{"compound": "L12 TiZn3", "space_group": "#221", "method": "PBEsol", "volume [A^3/atom]": 14, "lab value": "volume = 15.20 Å³/atom (diffraction)"}
{"compound": "beta-Mg2Si", "method": "PBEsol", "Hill-averaged shear modulus G_H [GPa]": 46.90, "Young's modulus (Voigt–Reuss–Hill average) [GPa]": 110.3, "C11 [GPa]": 119.7, "C12 [GPa]": 25.22, "C44 [GPa]": 46.68, "ν (Hill average)": 0.176, "lab value": "shear modulus = 47.6 GPa (Voigt average from measured stiffnesses), Young's modulus = 120 GPa (antifluorite), C11 = 121 GPa (single crystal, 298 K, adiabatic), C12 = 22 GPa (single crystal, 298 K, adiabatic), C44 = 46.4 GPa, Poisson's ratio = 0.18"}
{"compound": "trigonal InYNAs", "space_group": "#156", "method": "r2SCAN", "E_form [eV per atom]": -0.9}
{"compound": "tetragonal ordered Ba0.5Sr0.5Te", "space_group": "#123", "method": "PBEsol", "bulk modulus K [GPa]": 34}
{"compound": "B1 LiCl", "system": "external pressure of 2.5 GPa", "method": "PBE+D3", "computed band gap [eV]": 7.0, "lab value": "LiCl (rock salt, Fm-3m) at ambient pressure: band gap = 9.4 eV (mostly low-temperature values)"}
{"compound": "ZnCdTe2", "space_group": "P-4m2", "method": "LDA", "transverse elastic wave velocity in the polycrystal [km/s]": 1.805, "Θ_D (elastic) [K]": 193.8}
{"compound": "silver subfluoride (Ag2F)", "space_group": "P-3m1", "method": "PW91", "E_form [eV per atom]": -0.7, "lab value": "formation enthalpy = -211 kJ/mol, or -0.729 eV/atom (298.15 K)"}
{"compound": "cubic LaZn3", "space_group": "#221", "method": "PBEsol", "remark": "doubtful", "mean Fermi speed [10⁵ m/s]": 3.252}
{"compound": "body-centered cubic Na", "method": "PBEsol", "e-ph coupling constant": 0.182, "electron mean free path (EMFP) at 300 K [nm]": 38.89, "lab value": "electron–phonon coupling constant = 0.16 (empirical, from tunnelling, Tc and specific heat)"}
{"compound": "tetragonal Ge2Si", "space_group": "#141", "system": "+3% equibiaxial strain in (001), other strain components zero", "method": "optB86b-vdW", "remark": "doubtful: the gap is so narrow that the bands may be crossed or inverted", "computed smallest direct gap [eV]": 0.063}
{"compound": "tetragonal LuNi2Si2", "space_group": "#139", "method": "r2SCAN", "volume [A^3/atom]": 14}
{"compound": "rock-salt NaF", "system": "external pressure of 3 GPa", "method": "PBEsol", "remark": "without LO-TO splitting", "highest optical phonon frequency at Γ [1/cm]": 280, "lab value": "NaF (Fm-3m) at ambient pressure: highest zone-centre phonon = 250.5 cm⁻¹"}
{"compound": "C15 LaMg2", "space_group": "Fd-3m", "method": "r2SCAN", "DOS near E_F (about ±0.2 eV) [states/eV per atom]": 0.787, "Hill-averaged shear modulus G_H [GPa]": 21.52, "Young's modulus (Voigt–Reuss–Hill average) [GPa]": 54.13, "C11 [GPa]": 61.23, "C12 [GPa]": 25.17, "C44 [GPa]": 24.23}
{"compound": "CuAl4", "space_group": "I4/m", "method": "PBEsol", "unit-cell parameter a [angstrom]": 6.181, "length of lattice vector c [angstrom]": 3.937, "D_calc [g/cm^3]": 3.786, "mean NN distance [angstrom]": 2.726}
{"compound": "rock-salt YSe", "space_group": "#225", "system": "+2% equibiaxial strain in (001)", "method": "PBEsol", "remark": "doubtful", "intrinsic resistivity at 300 K [μΩ·cm]": 41}
{"compound": "2H-SiC", "space_group": "#186", "system": "-0.75% equibiaxial strain in (10-10)", "method": "PET-OMat-S+D3(BJ) (machine-learned potential)", "volume [A^3/atom]": 10, "lab value": "unstrained SiC (P63mc): volume = 10.34 Å³/atom (diffraction)"}
{"compound": "hexagonal WVN2", "space_group": "#187", "method": "PBEsol", "D_calc [g/cm^3]": 11.78, "mean NN distance [angstrom]": 2.104, "unit-cell parameter a [angstrom]": 2.802, "length of lattice vector c [angstrom]": 5.449, "average V-site bond length (6 nearest neighbors) [angstrom]": 2.093}
{"compound": "zinc-blende ZnSe", "method": "PBEsol", "unit-cell parameter a [angstrom]": 5.641, "D_calc [g/cm^3]": 5.341, "mean NN distance [angstrom]": 2.443, "average nearest-neighbor distance around Se (CN = 4) [angstrom]": 2.443, "lab value": "a = 5.668 Å (cubic, 300 K), density = 5.26 g/cm³ (cubic)"}
{"compound": "tetragonal Ge2SiC", "space_group": "#115", "method": "r²SCAN+rVV10", "volume [A^3/atom]": 16}
{"compound": "trigonal Ti2ZrC3", "space_group": "#164", "method": "LDA", "computed band gap [eV]": 0.0}
{"compound": "Mg4Ag4Bi3Sb", "space_group": "P-43m", "method": "PBEsol", "DOS near E_F (about ±0.4 eV) [states/eV per atom]": 0.220, "ω_max(Γ) of the simulation cell [1/cm]": 184.3, "alloy formation enthalpy from the F-43m parent compounds MgAgSb and MgAgBi [meV/atom]": 1.994}
{"compound": "hexagonal WC", "space_group": "#187", "system": "+1.5% equibiaxial strain in (10-10)", "method": "CHGNet 0.3.0 (machine-learned potential)", "volume [A^3/atom]": 11, "lab value": "unstrained WC (P-6m2): volume = 10.38 Å³/atom (300 K, diffraction)"}
{"compound": "hexagonal TaScS2", "space_group": "#187", "method": "PBEsol", "remark": "without LO-TO splitting", "highest optical phonon frequency at Γ [1/cm]": 424}
{"compound": "tetragonal Al3PSb2", "space_group": "#119", "method": "LDA", "computed band gap [eV]": 0.8}